First-principles data

With DFT (r2SCAN), we obtain for Pt2AgSn [Fm-3m] a volume per atom of 17 A^3/atom.
With DFT (r2SCAN), we obtain for monoclinic Y5Ru2O12 [C2/m] a volume per atom of 13 A^3/atom.
With DFT (r2SCAN), we obtain for trigonal Sc3Cu2Au [P-3m1] a volume per atom of 18 A^3/atom.
With r2SCAN+rVV10, we obtain for triclinic C13H18N2O3Sn [P-1] a volume per atom of 9 A^3/atom.
With r2SCAN+rVV10, we obtain for TlIn5Se8 [C2/m] a volume per atom of 27 A^3/atom.
With DFT (r2SCAN), we obtain for rhombohedral ordered Rb0.5K0.5H [R-3m] a volume per atom of 25 A^3/atom.
With DFT (r2SCAN), we obtain for tetragonal RhCuGa4 [I41/amd] a volume per atom of 16 A^3/atom.
Calculations on monoclinic Pt5Bi8I3 [C2/m] with r2SCAN+rVV10 yield a volume per atom of 29 A^3/atom.
Calculations on rhombohedral SmAu3Al7 [R-3c] with DFT (r2SCAN) yield a volume per atom of 18 A^3/atom. Measurements on it find a volume of 17.86 Å³/atom (diffraction).
With DFT (r2SCAN), we obtain for orthorhombic Y3Ag2Si3 [Cmcm] a volume per atom of 20 A^3/atom.
With DFT (r2SCAN), we obtain for orthorhombic ZrNiB4 [Pbam] a volume per atom of 9 A^3/atom.
Calculations on Tl3InNp2S6 [C2/m] with r2SCAN+rVV10 yield a volume per atom of 26 A^3/atom.
With DFT (r2SCAN), we obtain for orthorhombic CuAuGa2 [Imm2] a volume per atom of 16 A^3/atom.
With r2SCAN+rVV10, we obtain for ZnNiMnTe3 [P21/m] a volume per atom of 24 A^3/atom.
Calculations on orthorhombic Co3Rh [Pmmn] with DFT (r2SCAN) yield a volume per atom of 12 A^3/atom.
Calculations on tetragonal Zr2VFe5B2 [P4/mbm] with DFT (r2SCAN) yield a volume per atom of 12 A^3/atom.
With DFT (r2SCAN), we obtain for Lu5Ge3 [P63/mcm] a volume per atom of 23 A^3/atom.
Calculations on triclinic Mn2NbV3O12 [P1] with r2SCAN+U yield a volume per atom of 12 A^3/atom.
With DFT (r2SCAN), we obtain for monoclinic PdCuGa [C2/m] a volume per atom of 14 A^3/atom.
Calculations on orthorhombic BaLa2Te3 [Immm] with r2SCAN+rVV10 yield a volume per atom of 36 A^3/atom.
With DFT (r2SCAN), we obtain for trigonal sodium fluorotitanate [P321] a volume per atom of 14 A^3/atom. Experimentally, Na2TiF6 (P-3m1) has a volume of 13.93 Å³/atom (diffraction).
With r2SCAN+rVV10, we obtain for monoclinic Ca5SnTe6 [C2/m] a volume per atom of 32 A^3/atom.
With DFT (r2SCAN), we obtain for tetragonal La2Pd4P3 [I-4m2] a volume per atom of 19 A^3/atom.
Calculations on tetragonal W8Fe [I4/mmm] with DFT (r2SCAN) yield a volume per atom of 16 A^3/atom.
With DFT (r2SCAN), we obtain for tetragonal SrFeCoP2 [I-4m2] a volume per atom of 16 A^3/atom.
Calculations on Na3Sr2UO6 [C2/m] with r2SCAN+U yield a volume per atom of 15 A^3/atom.
Calculations on tetragonal RaGd2PtO5 [P4/mbm] with DFT (r2SCAN) yield a volume per atom of 15 A^3/atom.
With r2SCAN+rVV10, we obtain for tetragonal Ca4BiTe2I [I4/mmm] a volume per atom of 33 A^3/atom.
Calculations on triclinic Li3Ta3TeO12 [P1] with DFT (r2SCAN) yield a volume per atom of 11 A^3/atom.
Calculations on Na2ZrMo3O12 [C2/c] with DFT (r2SCAN) yield a volume per atom of 12 A^3/atom. When it is measured, the volume is 12.60 Å³/atom (diffraction).
Calculations on tetragonal Ti2NiIrCu2Al2 [P-4m2] with DFT (r2SCAN) yield a volume per atom of 13 A^3/atom.
With DFT (r2SCAN), we obtain for TaNi2Ru [P4/mmm] a volume per atom of 13 A^3/atom.